Simulation summary

Crystal, Symmetry, Case, Method, Remark, Result, experimental value
bcc antimony, -, -, r2SCAN+SOC, -, density of states at the Fermi level 0.572 states/eV per atom; ⟨vF⟩ 14.34 10⁵ m/s, -
VHf2N3, "Immm, orthorhombic", spin-restricted, PBE, doubtful: it includes the strain energy of another functional's geometry, total energy referenced to the ferromagnetically initialised calculation 71.64 meV per V atom, -
Sn4Ni, "Ccce, orthorhombic", -, PBE, -, heat of formation -0.09 eV per atom, -
ZrHfCN, R3m, on the lattice of TiHfCN, r2SCAN, -, N(E) within ~0.2 eV of EF 0.199 states/eV per atom; ⟨vF⟩ 9.706 10⁵ m/s, -
KNbSe3, R3m, -, MACE-MPA-0+D3(BJ) (machine-learned potential), without LO-TO splitting, highest-frequency Γ mode without LO–TO splitting 220 cm-1, -
Tl3Gd, "Pm-3m, cubic", -, PET-OMat-S (machine-learned potential), -, heat of formation -0.29 eV per atom, "formation enthalpy -35.22 kcal/mol (AuCu3 type, 298 K, DTA)"
Ge7Si3, R3m, +1% biaxial strain in the (11-20) plane, SevenNet-l3i5 (machine-learned potential), -, strain energy Es 1.767 meV atom⁻¹; mean in-plane normal stress in the tension-positive convention 1.237 GPa, -
BeS2, "Cccm, orthorhombic", +3% equibiaxial strain in (001), PBEsol, -, hole effective mass (harmonic mean over directions) 0.271 m_e; strain energy Es 12.18 meV atom⁻¹; mean in-plane normal stress in the tension-positive convention 2.998 GPa, -
WCrAgS4, "P2/m, monoclinic", -, MACE-MPA-0 (machine-learned potential), -, lowest ω_opt(Γ) (< 0 if imaginary) -102.6 cm-1, -
AlGa2InO6, "R3, rhombohedral", -, SevenNet-l3i5 (machine-learned potential), -, heat of formation -2.02 eV per atom, -
zeta′-SnAu5, -, +1.6% equibiaxial strain in (10-10), MACE-MPA-0 (machine-learned potential), -, atomic volume 19.2 Å3/atom, unstrained SnAu5 (R32): volume 17.88 Å³/atom (diffraction)
SnSi4C5, "P3m1, trigonal", -, GFN1-xTB (tight binding), -, average electron effective mass 0.78 m_e, -